Simulation summary

Q: What does r²SCAN+U give for rhombohedral HoFe3(BO3)4 in R32?
A: The cell volume per atom is 10 Å3/atom.

Task: estimate the HSE06 result for Pb3GeO5 in P21.
Answer: cell volume per atom 18 Å3/atom
Experiment gives Pb3GeO5 (P21) a volume of 16.69 Å³/atom (diffraction).

Q: What does r2SCAN give for LiAsN2 in Pna21?
A: The cell volume per atom is 11 Å3/atom.

Q: What does r²SCAN+rVV10 give for tetragonal AgHg$_{2}$InSe$_{4}$ in I$\bar{4}$2m?
A: The cell volume per atom is 28 Å3/atom.